Calculated properties

Y3Sc (P-6m2) / r²SCAN / zz component of the Sc electric-field-gradient tensor in its principal axis system: 0.62 ×10²¹ V/m² / Sc quadrupolar asymmetry parameter η_Q: 0.00 / magnitude of e²qQ/h at the Sc site: 3.31 MHz / highest NQR transition frequency for Sc: 0.710 MHz
La2Cu4Ge3As (P4mm) / r²SCAN / zz component of the As electric-field-gradient tensor in its principal axis system: 12.8 ×10²¹ V/m² / As quadrupolar asymmetry parameter η_Q: 0.00 / magnitude of e²qQ/h at the As site: 96.3 MHz / highest NQR transition frequency for As: 48.2 MHz
wulfenite (lead molybdenum oxide) / r²SCAN / zz component of the Pb electric-field-gradient tensor in its principal axis system: -3.81 ×10²¹ V/m² / Pb quadrupolar asymmetry parameter η_Q: 0.00 / zz component of the Mo electric-field-gradient tensor in its principal axis system: 4.67 ×10²¹ V/m² / Mo quadrupolar asymmetry parameter η_Q: 0.00 / magnitude of e²qQ/h at the Mo site: 2.48 MHz / highest NQR transition frequency for Mo: 0.745 MHz; vs experiment: quadrupole coupling 2.03 MHz (for Mo, for ⁹⁵Mo)
Mn(OH)Br (C2/m) / r2SCAN+U+rVV10 / zz component of the Mn electric-field-gradient tensor in its principal axis system: 3.78 ×10²¹ V/m² / Mn quadrupolar asymmetry parameter η_Q: 0.48 / magnitude of e²qQ/h at the Mn site: 30.2 MHz / highest NQR transition frequency for Mn: 8.70 MHz / zz component of the O electric-field-gradient tensor in its principal axis system: 10.9 ×10²¹ V/m² / O quadrupolar asymmetry parameter η_Q: 0.17
RbCO (I4/mmm) / r²SCAN / zz component of the Rb electric-field-gradient tensor in its principal axis system: 2.34 ×10²¹ V/m² / Rb quadrupolar asymmetry parameter η_Q: 0.00 / magnitude of e²qQ/h at the Rb site: 7.55 MHz / highest NQR transition frequency for Rb: 3.78 MHz / zz component of the C electric-field-gradient tensor in its principal axis system: 0.64 ×10²¹ V/m² / C quadrupolar asymmetry parameter η_Q: 0.00
AuTeO4 (C2/m) / r²SCAN / zz component of the Te electric-field-gradient tensor in its principal axis system: -20.5 ×10²¹ V/m² / Te quadrupolar asymmetry parameter η_Q: 0.43
Ag3Sc3ZrS8 (R-3m) / r²SCAN / zz component of the Ag electric-field-gradient tensor in its principal axis system: -2.15 ×10²¹ V/m² / Ag quadrupolar asymmetry parameter η_Q: 0.18 / zz component of the Sc electric-field-gradient tensor in its principal axis system: 0.41 ×10²¹ V/m² / Sc quadrupolar asymmetry parameter η_Q: 0.17 / magnitude of e²qQ/h at the Sc site: 2.20 MHz / highest NQR transition frequency for Sc: 0.471 MHz
DyNiGe3 (Cmmm) / r²SCAN / zz component of the Ni electric-field-gradient tensor in its principal axis system: -3.45 ×10²¹ V/m² / Ni quadrupolar asymmetry parameter η_Q: 0.09 / magnitude of e²qQ/h at the Ni site: 13.5 MHz / highest NQR transition frequency for Ni: 6.77 MHz
AuBe5-type HfNi5 / r²SCAN / zz component of the Hf electric-field-gradient tensor in its principal axis system: 0.00 ×10²¹ V/m²
ScTiIr2 (P4/mmm) / r²SCAN / zz component of the Sc electric-field-gradient tensor in its principal axis system: 1.66 ×10²¹ V/m² / Sc quadrupolar asymmetry parameter η_Q: 0.00 / magnitude of e²qQ/h at the Sc site: 8.83 MHz / highest NQR transition frequency for Sc: 1.89 MHz / zz component of the Ti electric-field-gradient tensor in its principal axis system: -0.10 ×10²¹ V/m² / Ti quadrupolar asymmetry parameter η_Q: 0.00
IrO2H5Cl6 (C2/c) / r2SCAN+rVV10 / zz component of the O electric-field-gradient tensor in its principal axis system: -15.6 ×10²¹ V/m² / O quadrupolar asymmetry parameter η_Q: 0.48 / magnitude of e²qQ/h at the O site: 9.68 MHz / highest NQR transition frequency for O: 2.79 MHz
Na2NiRhO4 (P2/m) / r2SCAN+U / zz component of the Ni electric-field-gradient tensor in its principal axis system: 0.94 ×10²¹ V/m² / Ni quadrupolar asymmetry parameter η_Q: 0.61 / magnitude of e²qQ/h at the Ni site: 3.66 MHz / highest NQR transition frequency for Ni: 1.94 MHz / zz component of the Rh electric-field-gradient tensor in its principal axis system: -6.22 ×10²¹ V/m² / Rh quadrupolar asymmetry parameter η_Q: 0.51
ordered Rb0.5Na0.5CdCl3 (C2/c) / r2SCAN+rVV10 / zz component of the Rb electric-field-gradient tensor in its principal axis system: -3.29 ×10²¹ V/m² / Rb quadrupolar asymmetry parameter η_Q: 0.65 / magnitude of e²qQ/h at the Rb site: 10.6 MHz / highest NQR transition frequency for Rb: 5.67 MHz / zz component of the Na electric-field-gradient tensor in its principal axis system: -0.76 ×10²¹ V/m² / Na quadrupolar asymmetry parameter η_Q: 0.15
Rb2NaCoH6 (Fm-3m) / r²SCAN / zz component of the Rb electric-field-gradient tensor in its principal axis system: 0.00 ×10²¹ V/m² / zz component of the Na electric-field-gradient tensor in its principal axis system: 0.00 ×10²¹ V/m² / zz component of the Co electric-field-gradient tensor in its principal axis system: 0.00 ×10²¹ V/m² / zz component of the H electric-field-gradient tensor in its principal axis system: 1.00 ×10²¹ V/m² / H quadrupolar asymmetry parameter η_Q: 0.00 / magnitude of e²qQ/h at the H site: 0.069 MHz
Rb2Hf6O13 (C2/m) / r²SCAN / zz component of the Rb electric-field-gradient tensor in its principal axis system: 5.67 ×10²¹ V/m² / Rb quadrupolar asymmetry parameter η_Q: 0.36 / magnitude of e²qQ/h at the Rb site: 18.3 MHz / highest NQR transition frequency for Rb: 9.35 MHz
Ag6BiCl12 (R-3) / r2SCAN+rVV10 / zz component of the Ag electric-field-gradient tensor in its principal axis system: -2.99 ×10²¹ V/m² / Ag quadrupolar asymmetry parameter η_Q: 0.49 / zz component of the Bi electric-field-gradient tensor in its principal axis system: 4.10 ×10²¹ V/m² / Bi quadrupolar asymmetry parameter η_Q: 0.00 / magnitude of e²qQ/h at the Bi site: 41.8 MHz / highest NQR transition frequency for Bi: 6.97 MHz
CsAgBrF (P63mc) / r2SCAN+rVV10 / zz component of the Br electric-field-gradient tensor in its principal axis system: -15.9 ×10²¹ V/m² / Br quadrupolar asymmetry parameter η_Q: 0.00 / magnitude of e²qQ/h at the Br site: 119 MHz / highest NQR transition frequency for Br: 59.3 MHz / zz component of the F electric-field-gradient tensor in its principal axis system: 5.52 ×10²¹ V/m² / F quadrupolar asymmetry parameter η_Q: 0.00
C18H26N4O12Zn (P-1) / r2SCAN+rVV10 / zz component of the Zn electric-field-gradient tensor in its principal axis system: 9.08 ×10²¹ V/m² / Zn quadrupolar asymmetry parameter η_Q: 0.78 / magnitude of e²qQ/h at the Zn site: 26.8 MHz / highest NQR transition frequency for Zn: 7.35 MHz
Ca2Pd5Cu2Ag (P4/mbm) / r²SCAN / zz component of the Ca electric-field-gradient tensor in its principal axis system: -1.37 ×10²¹ V/m² / Ca quadrupolar asymmetry parameter η_Q: 0.23 / magnitude of e²qQ/h at the Ca site: 1.35 MHz / highest NQR transition frequency for Ca: 0.287 MHz / zz component of the Cu electric-field-gradient tensor in its principal axis system: -6.71 ×10²¹ V/m² / Cu quadrupolar asymmetry parameter η_Q: 0.31
BaCeCrN4 (P21/m) / r²SCAN / zz component of the Cr electric-field-gradient tensor in its principal axis system: -4.10 ×10²¹ V/m² / Cr quadrupolar asymmetry parameter η_Q: 0.06 / magnitude of e²qQ/h at the Cr site: 14.9 MHz / highest NQR transition frequency for Cr: 7.45 MHz
Ca6N3Br2F (P-3m1) / r²SCAN / zz component of the Br electric-field-gradient tensor in its principal axis system: 11.2 ×10²¹ V/m² / Br quadrupolar asymmetry parameter η_Q: 0.00 / magnitude of e²qQ/h at the Br site: 83.9 MHz / highest NQR transition frequency for Br: 42.0 MHz / zz component of the F electric-field-gradient tensor in its principal axis system: -1.78 ×10²¹ V/m² / F quadrupolar asymmetry parameter η_Q: 0.00
GdCuTeS (P21/c) / r²SCAN / zz component of the Gd electric-field-gradient tensor in its principal axis system: -10.0 ×10²¹ V/m² / Gd quadrupolar asymmetry parameter η_Q: 0.66 / magnitude of e²qQ/h at the Gd site: 308 MHz / highest NQR transition frequency for Gd: 165 MHz / zz component of the Cu electric-field-gradient tensor in its principal axis system: -1.79 ×10²¹ V/m² / Cu quadrupolar asymmetry parameter η_Q: 0.34
TiVFe (Cmcm) / r²SCAN / zz component of the Ti electric-field-gradient tensor in its principal axis system: 1.44 ×10²¹ V/m² / Ti quadrupolar asymmetry parameter η_Q: 0.99 / magnitude of e²qQ/h at the Ti site: 8.59 MHz / highest NQR transition frequency for Ti: 1.65 MHz / zz component of the V electric-field-gradient tensor in its principal axis system: 1.32 ×10²¹ V/m² / V quadrupolar asymmetry parameter η_Q: 0.89
Y8Ru (P-62m) / r²SCAN / zz component of the Ru electric-field-gradient tensor in its principal axis system: 2.38 ×10²¹ V/m² / Ru quadrupolar asymmetry parameter η_Q: 0.28 / magnitude of e²qQ/h at the Ru site: 26.5 MHz / highest NQR transition frequency for Ru: 7.83 MHz